Computed values

Task: estimate the DFT (PBEsol) result for ordered YIn0.5Ga0.5CO [P3m1, no. 156] (1/1 SL).
Answer: bulk modulus K 145 GPa

Task: estimate the PET-OMat-S (machine-learned potential) result for LuHfMnNi2 [Pmmm, no. 47] (1/1 SL).
Answer: bulk modulus K 107 GPa

Task: estimate the DFT (PBEsol) result for Ca2ZrPbO6 [C2/m, no. 12].
Answer: computed band gap E_g 2.09 eV

Task: estimate the hybrid DFT (HSE06) result for MgTaPtAu [P4/mmm, no. 123] (2/2 SL).
Answer: computed band gap E_g 0.00 eV

Q: What does DFT (PBEsol) give for ordered Mg0.5Zn0.5S0.25Se0.75 [Cm, no. 8]?
A: The direction-averaged hole mass m_h (harmonic mean) is 0.345 m₀.

Task: estimate the DFT (r2SCAN) result for AgBi [Pmma].
Answer: unit cell dimension a 5.774 Å, unit-cell edge length b 4.491 Å, c 7.653 Å, crystal density 10.61 g/cm^3, mean NN distance 2.932 Å and average distance from Bi to its 12 nearest neighbors 3.427 Å

Task: estimate the PET-OMat-S (machine-learned potential) result for Ge2AsP [Amm2] (1 + 1 superlattice).
Answer: E_f 0.08 eV atom⁻¹

Q: What does DFT (r2SCAN) give for Rb2Al2BiAsH2 [Pm, no. 6] (1/1 SL)?
A: The cell volume per atom is 26.1 Å³/atom.

Task: estimate the r²SCAN+SOC result for IrGe [Pnma, no. 62] (remark: doubtful: it includes the strain energy of another functional's geometry).
Answer: E_f -0.31 eV atom⁻¹
When IrGe (Pnma) is measured, the formation enthalpy is -66.21 kJ/mol (direct synthesis calorimetry).

Q: What does DFT (PBEsol) give for AlB2-type vanadium diboride?
A: The cell volume per atom is 7.7 Å³/atom.
In experiments on it, the volume is 7.82 Å³/atom (diffraction).

Task: estimate the DFT (PBEsol) result for CrB-type vanadium monoboride.
Answer: cell volume per atom 8.9 Å³/atom
When VB (Cmcm) is measured, the volume is 9.16 Å³/atom (295 K, diffraction).

Q: What does DFT (PBEsol) give for Ba3PtPd4Au4 [C2/m] (1 + 1 superlattice)?
A: The N(E) within ~0.4 eV of E_F is 0.328 states/eV per atom.

Q: What does hybrid DFT (HSE06) give for Pt3Mg2In [P4/mmm, no. 123]?
A: The N(E) within ~0.4 eV of E_F is 0.231 states/eV per atom.

Q: What does hybrid DFT (HSE06) give for Ba2GaNbO6 [Fm-3m, no. 225]?
A: The cell volume per atom is 13.0 Å³/atom.

Task: estimate the PET-OMat-S (machine-learned potential) result for Hf2GaB [R3m, no. 160].
Answer: modulus of rigidity (Hill average) 57.14 GPa, Hill Young's modulus E_H 145.8 GPa, elastic tensor component C11 191.9 GPa, elastic tensor component C12 82.07 GPa, elastic tensor component C13 65.02 GPa and elastic tensor component C33 173.1 GPa

Q: What does DFT (r2SCAN) give for Al2SnBi2 [I4/mmm, no. 139] (remark: doubtful: it relaxed to a cell whose proportions differ from the given one's by over 8%)?
A: The N(E) within ~0.4 eV of E_F is 0.546 states/eV per atom.

Task: estimate the hybrid DFT (HSE06) result for TaWAs2 [P21/c, no. 14] (2/2 SL).
Answer: computed band gap E_g 0.00 eV

Task: estimate the r²SCAN+D3(BJ) result for an ultrathin sheet of SnHgSe2 (bilayer, 0° twist, Se atop Se) (remark: doubtful).
Answer: IP 4.25 eV

Task: estimate the QSGW result for ordered La2Se1.5S1.5 [Pm, no. 6] (1/1 SL).
Answer: optical transition energy (median) 6.222 eV

Task: estimate the DFT (r2SCAN) result for FePd2Ag [P4/mmm, no. 123].
Answer: N(E) within ~0.4 eV of E_F 0.575 states/eV per atom, near-E_F spin polarization -58.59 % and maximum local spin moment 3.466 μ_B

Task: estimate the HISS result for Ag2ScAlO4 [P2/c] (2 + 2 superlattice).
Answer: direction-averaged hole mass m_h (harmonic mean) 1.413 m₀

Q: What does DFT (r2SCAN) give for rock-salt burnt lime?
A: The cell volume per atom is 13.8 Å³/atom.
In experiments on CaO (Fm-3m), the volume is 13.95 Å³/atom (298 K, diffraction).

Task: estimate the DFT (PBEsol) result for MnIr2Co [P4/mmm].
Answer: unit cell dimension a 3.730 Å, c 3.577 Å, crystal density 16.63 g/cm^3, mean NN distance 2.584 Å and average distance from Mn to its 12 nearest neighbors 2.602 Å

Q: What does DFT (PBEsol) give for TiNbC [P-3m1] (4 + 4 superlattice)?
A: The N(E) within ~0.4 eV of E_F is 0.748 states/eV per atom.

Task: estimate the DFT (PBEsol) result for Ir2Ni3 [I4/mmm, no. 139].
Answer: cell volume per atom 12.0 Å³/atom

Task: estimate the DFT (r2SCAN) result for ordered Ba0.25Sr0.75InAs0.5P0.5 [Cm, no. 8] (2/2 SL).
Answer: E_f -0.88 eV atom⁻¹

Q: What does hybrid DFT (HSE06) give for BaSrFe2Co2P4 [C222] (2 + 2 superlattice)?
A: The computed band gap E_g is 0.00 eV.

Q: What does PET-OMat-S+D3(BJ) (machine-learned potential) give for RbCs2Cu3P2 [R-3m, no. 166]?
A: The E_f is -0.23 eV atom⁻¹.

Q: What does MACE-MPA-0 (machine-learned potential) give for ScTlCu2O4 [P-3m1, no. 164] (1/1 SL)?
A: The E_f is -1.60 eV atom⁻¹.

Q: What does MACE-MPA-0 (machine-learned potential) give for Cr2Mn3In [P4/mmm, no. 123]?
A: The elastic tensor component C44 is 95.06 GPa, the frequency of the highest optical mode at Γ in the computed cell is 231.8 cm⁻¹, the ν_VRH is 0.217, the longitudinal acoustic velocity (polycrystalline average) is 5.119 km/s, the transverse sound velocity v_t of the polycrystalline aggregate is 3.076 km/s and the Debye temperature (elastic) is 426.4 K.

Task: estimate the PBEsol+D3 result for NaLiPbGeBr3Cl3 [R3, no. 146] (1/1 SL).
Answer: m_e* 0.90 m₀

Q: What does DFT (r2SCAN) give for TaMoRh2 [P4/mmm] (2 + 2 superlattice)?
A: The N(E) within ~0.4 eV of E_F is 0.670 states/eV per atom.